Computed values

kesterite-type ZnCu2GeS4
functional: SCAN
formation energy from the elements: -0.55 eV/atom

Ti2Sm2O5S2 (I4/mmm)
functional: vdW-DF3-opt2
formation energy from the elements: -3.09 eV/atom

Nb3LiO8 (P21/c)
functional: r2SCAN0
formation energy from the elements: -2.90 eV/atom

BiTeI (P3m1)
functional: vdW-DF2
formation energy from the elements: -0.37 eV/atom
lab value: formation enthalpy -82.58 kJ/mol (298 K, EMF data of Aliev and Babanly 2008)

A15 AlNb3 (Pm-3n)
functional: HSEsol
formation energy from the elements: -0.24 eV/atom
lab value: formation enthalpy -77 kJ/mol (powder, 298 K, Knudsen effusion vapour pressure)

Ca2Ge (Pnma)
functional: RPBE
formation energy from the elements: -0.58 eV/atom

Cr3Si (Pm-3n)
functional: BLYP
formation energy from the elements: -0.17 eV/atom
lab value: formation enthalpy -138 kJ/mol (298 K)

rock-salt ThN (Fm-3m)
functional: SCAN
formation energy from the elements: -1.69 eV/atom
lab value: formation enthalpy -90.6 kcal/mol (298 K, derived using literature Th3N4 formation enthalpy and assumed heat capacity change, N2 equilibrium pressure)

hexagonal La2O2S
functional: revTPSS
formation energy from the elements: -3.21 eV/atom
lab value: formation enthalpy -1724 kJ/mol (powder, average of compiled experimental values)

AuCu3-type Pt3Y
functional: LAK
formation energy from the elements: -1.01 eV/atom
lab value: formation enthalpy -348 kJ/mol (give or take 0.021, by direct synthesis calorimetry)

AgYbGe (P-62m)
functional: GGA-PBEsol
formation energy from the elements: -0.56 eV/atom

Hf5Sn3 (P63/mcm)
functional: HSE
formation energy from the elements: -0.45 eV/atom